Calculated properties

| Crystal | Space group | Method | Result | experiment |
|---|---|---|---|---|
| alpha-USi2 | - | BLYP | a-axis lattice constant 3.998 Å; lattice parameter c 14.457 Å | a = 3.98 Å (X-ray diffraction) |
| chalcopyrite MnGeP2 | - | revPBE | a-axis lattice constant 5.597 Å; lattice parameter c 10.687 Å | - |
| In1 Na1 O2 | R-3m | r²SCAN+D4 | a-axis lattice constant 3.234 Å; lattice parameter c 16.242 Å | a = 3.235, c = 16.35 Å (CsCl2I type) |
| P2 S8 Zn3 | P-4n2 | DFT-PBEsol | a-axis lattice constant 7.720 Å; lattice parameter c 9.049 Å | a = 7.823, c = 9.053 Å (diffraction) |
| B1 LaTe | - | r²SCANh | a-axis lattice constant 6.482 Å | a = 6.41 Å (rock-salt) |
| S1 Tl2 | R3 | HSEsol | a-axis lattice constant 12.086 Å; lattice parameter c 18.349 Å | a = 12.12, c = 18.175 Å (X-ray diffraction) |
| α-GaN | - | revPBE | a-axis lattice constant 3.237 Å; lattice parameter c 5.271 Å | a = 3.189, c = 5.186 Å (wurtzite, quoted experimental value) |
| alpha-Sm | - | optB88-vdW | a-axis lattice constant 3.616 Å; lattice parameter c 26.100 Å | a = 3.629, c = 26.207 Å (rhombohedral, ABABCBCAC stacking, 298 K, hexagonal axes) |